Compound, Symmetry, System, Functional, Mean atomic volume [Å³ per atom], experiment
In2Ga2AlAs5, Imm2, -, r2SCAN, 25, -
MnRu3Ga2, P-3m1, -, r2SCAN+rVV10, 13, -
tetragonal SrCu2O2, I4_1/amd, -2% axial strain in the [001] direction, r2SCAN+D4, 14, -
cubic MgSc3O, Pm-3m, -, r2SCAN+rVV10, 18, -
monoclinic Au3CuAg2, C2/m, +1.5% axial strain in the [010] direction, PET-MAD-S 1.6 (machine-learned potential), 17, -
trigonal LiSrCuF6, P312, +1.5% axial strain in the [1-100] direction, SevenNet-0 (machine-learned potential), 14, -
D022 VNi3, I4/mmm, -, BLYP, 12, volume = 11.14 Å³/atom (diffraction)
hexagonal Hf2TiN, P6_3/mmc, -, HSE06, 16, -
hexagonal Ba2CuZnAl2, P-6m2, -, r2SCAN, 29, -
rhombohedral Lu6TeS12, R-3, -, r2SCAN, 23, -
Zr2AlC MAX phase, P63/mmc, -, HSE06, 17, -
tetragonal NiCo2Al3, P4/mmm, -, r2SCAN, 11, -